Calculated properties

crystal & space group & case & method & remark & result & experimental value \\
\hline
beta-Li3AsO4 & - & - & r2SCAN & without LO-TO splitting & highest optical phonon frequency at Γ 826 cm⁻¹ & highest zone-centre phonon = 870 cm⁻¹ (powder, infrared absorption) \\
NbAlO4 & Pbcn, #60 & p-type carriers & r²SCAN+SOC & - & Seebeck coefficient α for a doping density of 1e+18/cm³ at 900 K 811 uV/K; Seebeck coefficient α for a doping density of 1e+19/cm³ at 900 K 613 uV/K; Seebeck coefficient α for a doping density of 1e+20/cm³ at 900 K 416 uV/K; Seebeck coefficient α for a doping density of 1e+21/cm³ at 900 K 229 uV/K & - \\
HgCu2GeSe3S & Cm, #8 & at 300 K & r2SCAN & - & phonon frequency at 50% of cumulative κ_lat (grain size 100 nm) 31 cm⁻¹; phonon frequency at 90% of cumulative κ_lat (grain size 100 nm) 97 cm⁻¹ & - \\
In2Te5 & I4/m, #87 & CB electrons & r²SCAN+SOC & The undoped crystal's own electrons and holes change the coefficient by 10 μV/K or more up to 10¹⁸ per cm³ at 900 K, and the second set's often at heavier doping and lower temperature too. Those values hang on the gap, and on giving electrons and holes the same relaxation time. r2SCAN usually makes a gap too narrow. HSE06 gives these bands a gap of 1.45 eV & Seebeck coefficient α for a doping density of 1e+18/cm³ at 600 K -608 uV/K; Seebeck coefficient α for a doping density of 1e+19/cm³ at 600 K -412 uV/K; Seebeck coefficient α for a doping density of 1e+20/cm³ at 600 K -229 uV/K; Seebeck coefficient α for a doping density of 1e+21/cm³ at 600 K -88 uV/K & - \\